Simulation summary

Q: What does DFT-r2SCAN give for HfWMo2N4 [C2/m] (+3% biaxial strain in the (001) plane)?
A: The density of states within about 0.2 eV of the Fermi energy is 0.358 states/eV per atom, the ΔE vs. the undeformed cell is 40.83 meV atom⁻¹ and the mean in-plane normal stress in the tension-positive convention is 19.87 GPa.

Q: What does MACE-MPA-0 (machine-learned potential) give for PbMgO2 [P4/nmm] (remark: doubtful: it relaxed to a cell whose proportions differ from the given one's by over 8%)?
A: The GH is 15.78 GPa, the isotropic Young's modulus in the Voigt–Reuss–Hill (VRH) scheme is 38.71 GPa, the C11 is 151.3 GPa, the C12 is -0.62 GPa, the C13 is -2.17 GPa and the C33 is 16.49 GPa.

Q: What does SevenNet-l3i5 (machine-learned potential) give for the Ni-Zn compound NiZn [R-3m, no. 166]?
A: The formation energy is -0.16 eV per atom.

Q: What does DFT-PBE give for TaOS [Cmmm] (at 4 GPa)?
A: The longest Ta–neighbour distance in the first coordination sphere is 2.086 Å and the relative change in volume ΔV/V0 is -2.209 %.

Q: What does DFT-r2SCAN give for bixbyite In2O3?
A: The formation energy is -1.88 eV per atom.
Experimentally, it has a formation enthalpy of -1.919 eV/atom (298 K).

Task: estimate the DFT-PBEsol result for YSc2N3 (yttrium scandium nitride) [P-3m1, no. 164] (uniaxial strain ∥ [1-100]: -1.6%).
Answer: mean atomic volume 12.1 Å³/atom

Q: What does SevenNet-l3i5 (machine-learned potential) give for CuAuRe2O8 [I-4]?
A: The formation energy is -1.07 eV per atom.

Q: What does DFT-PBE give for the Ru-Ir-Ni-Cu compound RuIrNiCu [Pmm2, no. 25] (uniaxial strain ∥ [100]: -1%)?
A: The longest Ni–neighbour distance in the first coordination sphere is 2.684 Å.

Task: estimate the rigid-ion Morse (force field) result for tetragonal CaO3Ti [I4/mcm, no. 140] ((001) in-plane biaxial strain of +2.4%).
Answer: mean atomic volume 11.6 Å³/atom
Experiment gives unstrained CaO3Ti (I4/mcm) a volume of 11.76 Å³/atom (298 K, diffraction).

Task: estimate the DFT-PBE result for CdPtF6 (cadmium platinum fluoride) [R-3, no. 148].
Answer: frequency of the lowest Γ-point optical mode (negative values denote imaginary frequencies) 102.6 cm^-1, direction-averaged optical dielectric constant 2.984, zero-frequency electronic refractive index (directional average) 1.727 and Δn (ne − no) 0.048

Task: estimate the DFT-PBEsol result for cubic BaO3Ti.
Answer: effective mass of electrons 0.57 mₑ
As measured, BaO3Ti (phase not stated) has an electron mass of 10 m_e (smallest effective mass, slightly oxygen-deficient).

Q: What does GW (G0W0@PBE) give for SrLaAlO4 (strontium lanthanum aluminum oxide) [I4mm, no. 107]?
A: The theoretical electronic band gap is 5.08 eV.

Q: What does DFT-PBEsol give for Fe3CoB4 (iron cobalt boride) [Pm, no. 6] (-3.6% uniaxial deformation along [010], cell otherwise fixed) (remark: doubtful)?
A: The ΔE vs. the undeformed cell is 15.69 meV atom⁻¹.

Task: estimate the PET-OMat-S (machine-learned potential) result for HfZr3O8 [P-4m2] (+3% biaxial strain in the (001) plane).
Answer: ΔE vs. the undeformed cell 32.72 meV atom⁻¹ and mean in-plane normal stress in the tension-positive convention 14.43 GPa

Q: What does DFT-PBEsol give for BiAlO3 (bismuth aluminum oxide) [R3m, no. 160] ((0001) in-plane biaxial strain of +1.5%)?
A: The (0001) out-of-plane strain is -0.408 %.

Task: estimate the DFT (LDA) result for InAlN2 [P3m1] (+1.5% uniaxial strain along [0001]).
Answer: harmonic mean of the directional hole effective masses 0.383 mₑ